DFT results

crystal  symmetry  case  method  V/N [Å³/atom]  experiment
HfSiO4  I4_1md  under 10 GPa  DFT (LDA)  9.6  HfSiO4 (I41/amd) at ambient pressure: volume 10.73 Å³/atom (diffraction)